Simulation summary

PBEsol run on Mg3Be in P63/mmc finished: mean density of states in a window of roughly ±0.4 eV centred on EF = 0.323 states/eV per atom, Voigt–Reuss–Hill shear modulus = 25.54 GPa, polycrystalline Young's modulus (Hill) = 65.17 GPa, elastic stiffness coefficient c11 = 81.20 GPa, elastic stiffness coefficient c12 = 32.39 GPa, elastic stiffness coefficient c13 = 27.88 GPa
PBEsol run on CdGeN2 in R-3m finished: formation enthalpy = 0.2 eV per atom
PBEsol run on AlB2-type ZrB2 finished: mean density of states in a window of roughly ±0.4 eV centred on EF = 0.089 states/eV per atom, Voigt–Reuss–Hill shear modulus = 242.1 GPa, polycrystalline Young's modulus (Hill) = 549.3 GPa, elastic stiffness coefficient c11 = 587.6 GPa, elastic stiffness coefficient c12 = 55.82 GPa, elastic stiffness coefficient c13 = 130.4 GPa; vs measured: shear modulus 220 GPa (ceramic, >95% dense), Young's modulus 500 GPa (ceramic, 298 K), C11 567.8 GPa (single crystal, 300 K), C12 56.9 GPa (single crystal, 300 K), C13 121 GPa (hexagonal)
PBEsol run on GeS in R3m finished: bulk elastic modulus = 52 GPa; vs measured: GeS (alpha-SnS type, Pnma): bulk modulus 40.7 GPa
PBEsol run on ordered RuGe0.5Si0.5 in Fm-3m finished: mean density of states in a window of roughly ±0.2 eV centred on EF = 0.157 states/eV per atom, average vF = 8.947 10⁵ m/s, Voigt–Reuss–Hill shear modulus = 100.0 GPa, polycrystalline Young's modulus (Hill) = 265.9 GPa, elastic stiffness coefficient c11 = 486.0 GPa, elastic stiffness coefficient c12 = 145.8 GPa
PBEsol run on InAlP2 in P-4m2, -0.8% uniaxial strain along [110] finished: avg. transverse strain εT = 0.285 %
HSE06@PBE run on zinc-blende BeS in F-43m, at a pressure of 9 GPa finished: computed smallest direct gap = 6.831 eV
PET-MAD-S 1.6 (machine-learned potential) run on L12 YIn3, under biaxial strain of +1.5% in the (001) plane finished: ΔE vs. the undeformed cell = 2.732 meV per atom, average in-plane stress (tensile positive) = 1.179 GPa